First-principles data

BaInAsS (Cmc2$_1$, No. 36) was studied in DFT (r2SCAN), where its E$_f$ equals -1.3 eV/atom.

Within DFT (r2SCAN), the cadmium platinum oxide CdPt$_3$O$_6$ (Cmmm, No. 65) is found to have a D$_{calc}$ of 11.23 g cm⁻³, a decomposition energy (negative if stable) of -60 meV/atom and a cohesive energy per atom of 4.35 eV/atom.

Within Boltzmann equation in PET-MAD, on a structure that the potential relaxed and DFT didn't, ZnCl$_2$ (zinc chloride) (I-42d, No. 122) (temperature: 300) is found to have a relative coherence contribution to the lattice thermal conductivity at 300 K (BTE, machine-learned potential) of 14 %, a four-phonon scattering rate normalized to the total rate for heat-carrying phonons at 300 K (BTE with MLP force constants) of 27 % and a phonon MFP at 50% of cumulative κ$_L$ at 300 K from the Boltzmann transport equation with an MLIP of 6.4 nm.

Within DFT (r2SCAN), K$_3$NaB$_3$N$_3$ (P3, No. 143) is found to have an E$_f$ of -0.8 eV/atom.

Within DFT (r2SCAN), MgF6 (I4/mmm) is found to have an atomic volume of 14 Å3/atom.

Ti4RhN2 (I4/mmm) was studied in DFT (r2SCAN), where its magnetization M equals 0.0 μ_B/atom.

Within DFT (r2SCAN), LaCo$_4$Si$_3$P$_9$ (R3, No. 146) is found to have a D$_{calc}$ of 5.08 g cm⁻³, a decomposition energy (negative if stable) of 28 meV/atom, a cohesive energy per atom of 4.56 eV/atom and a DOS at the Fermi level of 0.01 per eV per atom.

Within DFT-PBEsol, the calcium zinc carbide CaZnC$_3$ (P6/mmm, No. 191) is found to have an E$_f$ of -0.2 eV/atom.

Within hybrid DFT (HSE06), K2CdSiTe4 (C2) is found to have a calculated E$_{gap}$ of 2.4 eV.

Within PBEsol with the coupling to phonons, TlPb3Se4 (Pm-3m) is found to have a γ of 13.38 mJ/(mol K²).

When ThHg3 (P63/mmc) is measured, the volume is 23.94 Å³/atom (diffraction). Within DFT-PBEsol, ThHg$_3$ intermetallic (P6$_3$/mmc, No. 194) is found to have an atomic volume of 24 Å3/atom.

Experimentally, GeP (tetragonal high-pressure phase (distorted NaCl), quenched, I4mm) has a density of 4.9 g/cm³ (X-ray density). monoclinic GeP (C2/m) was studied in r2SCAN+rVV10, where its D$_{calc}$ equals 4.02 g cm⁻³, its decomposition energy (negative if stable) equals -13 meV/atom and its cohesive energy per atom equals 3.82 eV/atom.

Within r2SCAN+rVV10 with independent particles and HSE06's gap, K$_2$AuBi intermetallic (Cmcm, No. 63) (gap: HSE06, wavelength: 589, thickness: 500) is found to have an electronic contribution to the relative permittivity at the independent-particle level of 8.74.

Within DFT-PBEsol, ThSbTe$_2$ (Cmcm, No. 63) (wavelength: 800, thickness: 10) is found to have a C* (CIE L*C*h) of 4, a planar-surface α$_s$ of 47 %, a T$_{vis}$ (daylight, 10 nm thick film) of 31 %, a hyperbolic window width ΔE of 0.98 eV and a polarization contrast in reflectance at 800 nm of 21 points.

RbTlTe3 (Imm2) was studied in DFT (r2SCAN), where its calculated E$_{gap}$ equals 0.9 eV.

Within DFT-PBE, Sr$_2$Au intermetallic (I4/mmm, No. 139) is found to have an E$_f$ of -0.5 eV/atom.

Li2ZrF6 (P-31m) was studied in hybrid DFT (HSE06) (remark: without LO-TO splitting), where its highest optical phonon frequency at Γ equals 579 cm⁻¹.

Within DFT-PBEsol, VRh (Cmmm) is found to have a minimum eigenvalue of the electron-phonon resistivity tensor ρ$_e$-ph at 300 K of 18.29 μΩ-cm, a resistivity anisotropy ρ$_{max}$/ρ$_{min}$ of 1.70, a resistivity due to phonon scattering at 77 K, calculated with Ziman's formula of 2.78 μΩ-cm, a phonon-limited (1/ρ)(dρ/dT) at T = 300 K of 0.38 % per K, a Drude scattering time τ at 300 K of 13.1 fs and a PBEsol plasma energy of 4.06 eV.

Pb2SnF6 (Pmc21) was studied in r2SCAN, of the electrons alone, at long wavelengths, where its n$_{max}$ − n$_{min}$ equals 0.065 and its real part of the refractive index equals 1.872.

Measurements on CsH (Fm-3m) find a band gap of 4.4 eV (at zero pressure). NaCl-type cesium hydride was studied in hybrid DFT (HSE06), where its calculated E$_{gap}$ equals 3.3 eV.

half-Heusler MgPdSb was studied in DFT (r2SCAN), where its magnetization M equals 0.0 μ_B/atom.

2H-molybdenum sulfide selenide (P6$_3$mc, No. 186) was studied in r2SCAN+D4, where its D$_{calc}$ equals 5.91 g cm⁻³ and its decomposition energy (negative if stable) equals 5 meV/atom.

LuCr$_2$Ga intermetallic (Fm-3m, No. 225) was studied in r2SCAN+rVV10, where its magnetization M equals 0.0 μ_B/atom.

Within r2SCAN, from the optical spectrum, the thorium thallium carbide Th$_3$TlC (Pm-3m, No. 221) is found to have a Drude plasma energy ħω_p of 4.23 eV.